First-principles data

Crystal, Symmetry, Case, experiment, Theory, Remark, Maximum zone-center phonon frequency (no LO-TO splitting) [cm-1]
AuSbS2, "Pnma, no. 62", -, -, optB88-vdW, without LO-TO splitting, 306
KSnS3, "P-1, no. 2", -, -, DFT (r2SCAN), without LO-TO splitting, 469
Mg2STe, R-3m, -, -, PET-OMAD-S (machine-learned potential), without LO-TO splitting, 316
antiperovskite Sc3InN, -, -3% uniaxial strain parallel to [111], -, DFT (r2SCAN), without LO-TO splitting, 494
full-Heusler TiNi2In, -, -, -, DFT (r2SCAN), without LO-TO splitting, 226
Sc4Al3N7, R3m, -, -, DFT (r2SCAN), without LO-TO splitting, 762
BaNiSn3, "I4mm, no. 107", -1% (001) biaxial strain, -, hybrid DFT (HSE06), without LO-TO splitting, 194
MgBe2ZnSe4, "P-42m, no. 111", -, -, PET-OMat-S (machine-learned potential), without LO-TO splitting, 501
CO2, Pna21, -, "CO2 (alpha-CO2 (cubic), Pa-3): highest zone-centre phonon = 2344 cm⁻¹ (film, 65 K, infrared transmission spectroscopy)", DFT (r2SCAN), without LO-TO splitting, 1252
Ba2TaSnO6, "P4/mmm, no. 123", -0.75% uniaxial strain parallel to [110], -, DFT (r2SCAN), without LO-TO splitting, 631
CdBe7S5Se3, "P3m1, no. 156", -, -, DFT (r2SCAN), without LO-TO splitting, 637
CsSnH2Br, "Cm, no. 8", -, -, hybrid DFT (HSE06), without LO-TO splitting, 1581
W2VC2Si, Amm2, -, -, DFT-PBEsol, without LO-TO splitting, 665
CdHg3Te4, "I-42m, no. 121", under +6.75% shear between [001] and [110], -, DFT-PBEsol, without LO-TO splitting, 149
RbAu3Si, R3m, +1.5% biaxial strain in the (11-20) plane, -, N12, without LO-TO splitting, 284
CsMgAgS2, "Cmme, no. 67", -3% (010) biaxial strain, -, DFT-PBEsol, without LO-TO splitting, 399
WIrCu, "P4/nmm, no. 129", -, -, DFT-PBEsol, without LO-TO splitting, 251
NiRhF6, R-3, on the lattice of ZnRhF6, -, DFT-PBEsol, without LO-TO splitting, 545
Sc6YBiO12, "R-3, no. 148", -, -, HSEsol, without LO-TO splitting, 651
Lu2Zr2S7, "Fd-3m, no. 227", -, -, SevenNet-l3i5 (machine-learned potential), without LO-TO splitting, 409
In2GaP2Sb, I-4m2, at 0.5 GPa, -, DFT-PBEsol, without LO-TO splitting, 312
Ag9Au, "P4/mmm, no. 123", -, -, PET-OMat-S (machine-learned potential), without LO-TO splitting, 154
SrCaBr2, "R-3m, no. 166", -, -, DFT-PBEsol, without LO-TO splitting, 161
MnNi3Ga2, "P-3m1, no. 164", -, -, HSE12, doubtful; without LO-TO splitting, 265